Simulation summary

formula; space group; method; result; measured
cubic perovskite lanthanum manganite; -; r2SCAN+U; "reflectance (450 nm) 6 %; reflectance (550 nm) 14 %; reflectance (633 nm) 21 %; reflectance (650 nm) 22 %"; -
Ba₆EuCl₂F₁₂; P6̄, no. 174; r²SCAN; calculated band gap 1.24 eV; -
YMo₂Si₂C; P4/mmm, no. 123; r²SCAN; "unscreened plasma energy of free electrons 3.99 eV; least unscreened plasma energy over polarisations 3.88 eV; lowest plasmon 18.08 eV; sunlight absorbed by an opaque piece 44 %; daylight through a 10 nm film 23 %; width of hyperbolic range 0.00 eV"; -
Li₄TlSbO₆; C2, no. 5; r²SCAN; "nearest neighbours (Sb–O) 2.00 Å; nearest neighbours (Li–O) 2.04 Å; nearest neighbours (Tl–O) 2.25 Å"; -
Y6PS5; C2/m; r²SCAN; "reflectance (450 nm) 6 %; reflectance (550 nm) 65 %; reflectance (633 nm) 82 %; reflectance (650 nm) 84 %"; -
MoP₂O₇; P2₁/c, no. 14; r2SCAN+U; volume 13.8 Å³ per atom; MoP2O7 (Pa-3): volume 12.53 Å³/atom (diffraction)
Co2Pt; I41/amd; r²SCAN; bulk modulus 224 GPa; -
ScIrPdGa; F4̄3m, no. 216; r²SCAN; calculated band gap 0.00 eV; -
Cu₃Mn₂F₁₂·12H₂O; P1̄, no. 2; r2SCAN+U; Curie Weiss temperature -3.4 K; -
AgIn₄Sn₄; I4̄2m, no. 121; r²SCAN; "permittivity at 633 nm (ε1) -33; permittivity at 633 nm (ε2) 21"; -
BaCaNi₂Si₂; P4mm, no. 99; r2SCAN+rVV10; formation energy -0.52 eV per atom; -
Hf₂TiAl; P4/mmm, no. 123; r²SCAN; "unscreened plasma energy of free electrons 2.94 eV; least unscreened plasma energy over polarisations 2.83 eV; lowest plasmon 16.52 eV; plasmonic quality −ε1/ε2 at 633 nm 0.19; sunlight absorbed by an opaque piece 38 %; daylight through a 10 nm film 20 %"; -
La₄MnOSe₆; P6₃mc, no. 186; r²SCAN; "mean Bader basin volume (La) 21.0 Å³; mean Bader basin volume (Mn) 13.0 Å³; mean Bader basin volume (O) 13.8 Å³; mean Bader basin volume (Se) 31.0 Å³"; -
Li₂AgNpS₄; P2/m, no. 10; r²SCAN; "plasma frequency 1.28 eV; rms Fermi velocity 2.33 ×10⁵ m/s; resistivity times mean free path 76.5 ×10⁻¹⁶ Ω m²; lowest plasma frequency 1.10 eV; highest plasma frequency 1.54 eV; resistivity times mean free path along best axis 60.5 ×10⁻¹⁶ Ω m²"; -
Y6Ni2Ag; Immm; r²SCAN; "electrons per atom (filled shells, Y 4d) 2.1; band centre from the Fermi level (filled shells, Y 4d) -1.40 eV; electrons per atom (filled shells, Ni 3d) 8.9; band centre from the Fermi level (filled shells, Ni 3d) -2.04 eV; electrons per atom (filled shells, Ag 4d) 9.7; band centre from the Fermi level (filled shells, Ag 4d) -5.04 eV"; -
Sc4NbN5; Immm; r²SCAN; "electrons per atom (filled shells, Sc 3d) 1.5; band centre from the Fermi level (filled shells, Sc 3d) -3.97 eV; electrons per atom (filled shells, Nb 4d) 3.3; band centre from the Fermi level (filled shells, Nb 4d) -4.16 eV; electrons per atom (filled shells, N 2p) 4.2; band centre from the Fermi level (filled shells, N 2p) -4.27 eV"; -